| Crystal | Symmetry | Case | Functional | Remark | Result | experiment |
|---|---|---|---|---|---|---|
| ordered ZnS0.5Se0.5 | P3m1, No. 156 | (11-20) face, 9.6 Å thick | MACE-MPA-0 (machine-learned potential) | - | surface energy γ 0.32 J/m2 | - |
| Ba2TiNbS6 | P-3m1, No. 164 | - | DFT (LDA) | - | formation energy -1.76 eV/atom | - |
| Na4BaS2I2 | P4/mmm, No. 123 | - | DFT-PBEsol | - | orientationally averaged electronic relative permittivity εr,∞ 3.552; n_avg (long-wavelength limit, mean over directions) 1.885 | - |
| ordered Si1.5Ge0.5C | Imm2, No. 44 | - | DFT-PBE | - | mean density of states in a window of roughly ±0.4 eV centred on EF 0.132 states/eV per atom | - |
| Sc2InN3 | Immm, No. 71 | - | DFT-PBEsol | - | Hill shear modulus 127.7 GPa; isotropic Young's modulus in the Voigt–Reuss–Hill (VRH) scheme 315.9 GPa; polycrystalline Poisson's ratio ν (Hill average) 0.237; vL (polycrystal) 7.940 km s⁻¹; transverse sound velocity vt of the polycrystalline aggregate 4.663 km s⁻¹; Debye temperature derived from elastic moduli 679.3 K | - |
| MoSi2 | Fmmm | - | DFT-PBE | - | atomic volume 13.6 Å^3/atom | MoSi2 (I4/mmm): volume = 13.42 Å³/atom (diffraction) |
| Al5InSe4S2 | - | ultrathin sheet | DFT-PBE | doubtful | ionization potential 5.67 eV | - |
| SnGeSi2O8 | Cmmm | neutral Si vacancy, 24-atom cell, from the pure elements | MACE-MPA-0 (machine-learned potential) | - | formation enthalpy 12.94 eV | - |
| Ti2NbAlC2 | P3m1, No. 156 | neutral niobium on the titanium site (Nb_Ti) (site 4 of 4), 48-atom simulation cell, with respect to the elemental phases | PET-MAD-S 1.6 (machine-learned potential) | - | formation enthalpy 0.61 eV | - |
| Cd2ZnS3 | F222, No. 22 | - | DFT-r2SCAN | - | calculated Eg 1.83 eV | - |
| shcherbinaite (vanadium pentoxide) | - | (0 1 0) face, 17.5 Å thick | PW91 | doubtful: it includes the strain energy of another functional's geometry | surface energy γ 0.58 J/m2 | - |
| dititanium carbide | R-3m, No. 166 | - | DFT (LDA) | - | atomic volume 12.6 Å^3/atom | - |
| CoB | Pnma | (001) surface, 3.9 Å film | DFT-PBE | - | WF 5.19 eV | - |
| Lu | P63/mmc | - | DFT-r2SCAN | - | mean density of states in a window of roughly ±0.2 eV centred on EF 1.679 states/eV per atom; average band velocity magnitude at EF 2.986 10⁵ m/s | - |
| Heusler TiRu2Al | - | (1 1 0) face, 17.0 Å thick | MACE-MPA-0 (machine-learned potential) | - | surface energy γ 2.46 J/m2 | - |
| CaMgF4 | Cmmm, No. 65 | (0 1 0) face, 3.6 Å thick | DFT-PBE | - | surface energy γ 0.66 J/m2 | - |